{"formula": "InSb2S4Cl", "sg": "C2/m", "case": "r2SCAN+rVV10 optimized structure", "experimental value": "band gap 1.8 eV (UV-vis diffuse reflectance)", "xc": "DFT-HSE06", "theoretical band gap [eV]": 2.20}
{"formula": "iron oxychloride", "sg": "Pmmn", "case": "structure optimized with r2SCAN+rVV10+U", "experimental value": "band gap 1.9 eV", "xc": "HISS", "theoretical band gap [eV]": 3.76}
{"formula": "Mn2SiO4", "sg": "Pnma", "experimental value": "shear modulus 54.6 GPa (ultrasonic resonance), Poisson's ratio 0.314 (olivine, single crystal, 298 K, Hill average of single-crystal constants, resonance)", "xc": "DFT-r2SCAN", "shear modulus of a randomly oriented polycrystal [GPa]": 51.1, "ν_iso": 0.325, "C11 [GPa]": 162, "C12 [GPa]": 92.2, "C13 [GPa]": 87.2, "C33 [GPa]": 254}
{"formula": "Ag2MoO4", "sg": "Fd-3m", "experimental value": "optical gap 3.38 eV (the highest of five samples, the lowest being 3.30 eV, at an unstated temperature, by diffuse reflectance, on a powder)", "xc": "DFT-HSE06", "theoretical band gap [eV]": 3.65}
{"formula": "hexagonal tantalum diboride", "experimental value": "bulk modulus 336.3 GPa (AlB2-type hexagonal, powder, equation of state from high-pressure X-ray diffraction)", "xc": "r2SCANh", "bulk modulus B0 [GPa]": 325}
{"formula": "CdP4", "sg": "P21/c", "xc": "DFT-r2SCAN", "cohesive energy (Ec) [eV per atom]": 3.07}
{"formula": "holmium cobaltite", "sg": "Pnma", "experimental value": "volume 10.27 Å³/atom (diffraction)", "xc": "rVV10", "average volume per atom [Å3/atom]": 10.6}
{"formula": "type-II clathrate Na3Si17", "experimental value": "a = 14.712 Å (clathrate-II, 300 K, synchrotron powder XRD)", "xc": "r2SCANh", "length of lattice vector a [Å]": 14.683}